At the HSE06 level, the barium vanadium nickel phosphide BaVNiP₂ (I4̄m2) (+2% biaxial strain in the (001) plane) shows a calculated band gap of 0.0 eV.

According to PBEsol, the niobium titanium nitride Nb₂TiN₃ (Immm) (+1.5% biaxial strain in the (100) plane) has a calculated band gap of 0.0 eV.

At the HSE06 level, PdAuBi2 (P-3m1) (at 2 GPa) shows a calculated band gap of 0.0 eV.

According to HSE06, Cu₂GeS₃ (Imm2) (+4.5% biaxial strain in the (100) plane, other dimensions held) (remark: doubtful) has a calculated band gap of 0.6 eV. As measured, unstrained Cu2GeS3 (Cc) has a band gap of 1.65 eV (powder, 295 K, quantum-efficiency edge).

At the LAK level, Pt (Fm-3m) shows a calculated band gap of 0.0 eV. Measurements on Pt (Fm-3m) find a band gap of 0 eV (a metal, no gap).

At the HSE06 level, NiW (Pm-3m) shows a calculated band gap of 0.0 eV.

According to DSH, C₆H₁₆Al₂Cl₄N₂ (P1̄) (at 0.5 GPa) has a calculated band gap of 9.3 eV.

At the r2SCAN-L level, ordered Sn₀.₇₅Ge₀.₂₅Se (P2/c) shows a calculated band gap of 0.0 eV.

At the PBEsol level, intermetallic Pd₉HfPb₂ (P3̄m1) shows a calculated band gap of 0.0 eV.

According to HSE06, scheelite-type KTcO₄ (I4₁/a) has a calculated band gap of 4.8 eV.

According to rev-vdW-DF2, the titanium rhenium sulfide TiReS₄ (P3̄m1) (at 1 GPa) has a calculated band gap of 0.0 eV.

According to evGW0@r2SCAN, C₇F₅N (Pc) has a calculated band gap of 7.2 eV.

At the HSE06+D3 level, the bismuth telluride Bi₂Te₃ (P3̄m1) (-1% biaxial strain in the (0001) plane) shows a calculated band gap of 1.1 eV. Experiment gives unstrained Bi2Te3 (R-3m) a band gap of 0.15 eV (0 K).

At the HSE06+D3(BJ) level, the lutetium selenide Lu₂Se₃ (R3̄m) shows a calculated band gap of 2.5 eV.

According to PBEsol, intermetallic AgAu₂InSn₂ (P4̄m2) has a calculated band gap of 0.0 eV.

According to PBEsol, the uranium iron selenide UFeSe₃ (Cmcm) has a calculated band gap of 0.0 eV.

At the GW (G₀W₀@PBE) level, LiNO₃ (R3̄c) (+1.5% uniaxial strain along [1-100]) shows a calculated band gap of 6.8 eV.

According to HSE06, α-AgGaO₂ (+2.25% biaxial strain in the (0001) plane, other dimensions held) has a calculated band gap of 1.9 eV. As measured, unstrained AgGaO2 (3-layer polytype, R-3m) has a band gap of 2.5 eV (powder, diffuse reflectance).

At the r2SCAN+D3(BJ) level, RbZnCO₃F (P6̄m2) shows a calculated band gap of 1.7 eV.

According to HSE06, the magnesium boride MgB₄ (Pnma) (+3.6% biaxial strain in the (001) plane) has a calculated band gap of 0.5 eV.

At the HSE06 level, Cu4Hg2SiGeS4Se4 (P1) shows a calculated band gap of 1.1 eV.

According to BLYP, intermetallic Nb₃In (P6₃/mmc) has a calculated band gap of 0.0 eV. As measured, Nb3In (Pm-3n) has a band gap of 0 eV (a metal, no gap).

According to HSE06, NbTiMoTe6 (P3m1) has a calculated band gap of 0.0 eV.

According to PBEsol, Ti₃VC₂P₂ (P3̄m1) (+2.4% uniaxial strain along [0001]) has a calculated band gap of 0.0 eV.